DFT (r2SCAN) run on Hf2Ni4Si4Zr (Immm), S_i defect finished: S binding energy (one added atom) = -2.41 eV, relaxation volume Ω_rel of an interstitial sulfur atom = 18.4 Å^3, net cell magnetic moment change ΔM for one added S atom = 0.00 μ_B
r²SCAN+rVV10 run on Be2MgSe3 (Cmc21), (1 0 0) surface plane finished: electron affinity (semilocal DFT) = 2.53 eV, ionization potential (semilocal DFT) = 6.49 eV
DFT (r2SCAN) run on G-phase Al16Ni7Zr6, (3 1 1) surface plane, spin-unpolarized finished: surface energy σ = 2.04 J m⁻²
r²SCAN, against HSE06's band edges run on GeNb2O6 (C2/c), Ag_Ge defect finished: donor level below the CBM = 1.94 eV, acceptor transition level relative to the valence band maximum = 0.79 eV, ionisation energy of the defect's deepest level with respect to the closer band edge = 0.79 eV, defect PL peak position = 1.18 eV, classical capture barrier = 0.41 eV
hybrid DFT (HSE06) run on ordered In0.5Al0.5P (P-4m2) finished: volume = 22.9 Å³ per atom
DFT (r2SCAN) run on Mg4NiSn (Immm) finished: total magnetic moment per atom = 0.00 Bohr magnetons per atom
r²SCAN+rVV10 run on PaMnSi2 (Pnma) finished: total magnetic moment per atom = 0.00 Bohr magnetons per atom
r²SCAN+rVV10 run on CuRh2Zn3 (Cmmm), (1 3 1) surface plane finished: vacuum work function = 4.73 eV
r²SCAN+rVV10 run on Ga2OSc6 (Fm-3m) finished: volume = 18.4 Å³ per atom
hybrid DFT (HSE06) run on Ca2CdP2 (Cmc21) finished: volume = 23.9 Å³ per atom [measured: volume 23.95 Å³/atom (296 K, diffraction)]
DFT (r2SCAN) run on BPd5 (P21/c), Ne_i defect finished: Ne binding energy (one added atom) = -4.79 eV, relaxation volume Ω_rel of an interstitial neon atom = 19.7 Å^3, net cell magnetic moment change ΔM for one added Ne atom = 0.00 μ_B
hybrid DFT (HSE06) run on Y5Ru2O12 (C2/m) finished: computed direct gap Eg^dir = 2.25 eV